TlSr2TaO6 in C2/m by r²SCANh => volume 14 Å³ per atom
MnO₇P₂ in P2₁, monoclinic by DFT (r2SCAN) => volume 12 Å³ per atom
K2MnS2 in Ibam by DFT (r2SCAN) => volume 27 Å³ per atom; vs experimental value: volume 27.06 Å³/atom (diffraction)
BaGd2P2 in I4/mmm by DFT (r2SCAN) => volume 31 Å³ per atom
In₅Ni₂Sn in Amm2, orthorhombic by DFT (r2SCAN) => volume 21 Å³ per atom
Au₇Rb₄Sn₂ in R3̄m, rhombohedral by DFT (r2SCAN) => volume 30 Å³ per atom; vs experimental value: volume 29.88 Å³/atom (diffraction)
CaTi2O4-type Cr₂FeO₄ by r²SCAN+U => volume 10 Å³ per atom; vs experimental value: Cr2FeO4 (Fd-3m): volume 10.50 Å³/atom (diffraction)
O₄SeTc in P2₁/m, monoclinic by r²SCAN+rVV10 => volume 12 Å³ per atom
Eu3Rh8B6 in Fmmm by DFT (r2SCAN) => volume 14 Å³ per atom; vs experimental value: volume 13.71 Å³/atom (diffraction)
Ni₅PtTi₂ in I4/mmm, tetragonal by DFT (PBE) => volume 12 Å³ per atom
Li2BeC in Cmcm by DFT (r2SCAN) => volume 10 Å³ per atom
ZrSi2N4 in Imma by DFT (PBE) => volume 10 Å³ per atom
Cd3ZnTe2Se2 in Pc by DFT (r2SCAN) => volume 30 Å³ per atom
BCu₂H₃S₄ in Cm, monoclinic by HSEsol => volume 13 Å³ per atom
ilmenite-type NiO₃Ti by r²SCAN+U => volume 10 Å³ per atom; vs experimental value: volume 10.11 Å³/atom (diffraction)
Mo₃O₈Tl in P3̄m1, trigonal by DFT (r2SCAN) => volume 18 Å³ per atom
Br₄CuNi in P2₁, monoclinic by r²SCAN+U+rVV10 => volume 24 Å³ per atom
CaHfLu₂O₆ in P1̄, triclinic by DFT (r2SCAN) => volume 13 Å³ per atom
Li3PO4 in Pnma by DFT (r2SCAN) => volume 10 Å³ per atom; vs experimental value: volume 9.83 Å³/atom (diffraction)
Sillén-type BaBiBrO₂ by vdW-DF3-opt2 => volume 23 Å³ per atom
Zn(OH)2·3H2O in P1 by r²SCAN+rVV10 => volume 7 Å³ per atom
B2 VRu in Pm-3m by DFT (r2SCAN) => volume 13 Å³ per atom; vs experimental value: volume 13.37 Å³/atom (diffraction)
CsP₇Rb₂ in P4₁, tetragonal by hybrid DFT (HSE06) => volume 34 Å³ per atom
Mg2TiO4 in Imma by hybrid DFT (HSE06) => volume 11 Å³ per atom
NiP₄Si in P2₁/c, monoclinic by DFT (r2SCAN) => volume 15 Å³ per atom
BaOTeZn in R3m, rhombohedral by HSEsol => volume 25 Å³ per atom
CaSbScTe in R3m, rhombohedral by DFT (PBE) => volume 29 Å³ per atom
B2 MoTa by DFT (r2SCAN) => volume 17 Å³ per atom
Cr₂Li₃O₅ in C2/m, monoclinic by r²SCAN+U => volume 9 Å³ per atom
EuNaO₃Zn in P6₃mc, hexagonal by DFT (r2SCAN) => volume 14 Å³ per atom
Ni2HfO4 in Fd-3m by r²SCAN+U => volume 11 Å³ per atom
Al₂Au₃La in P6/mmm, hexagonal by DFT (PBE) => volume 20 Å³ per atom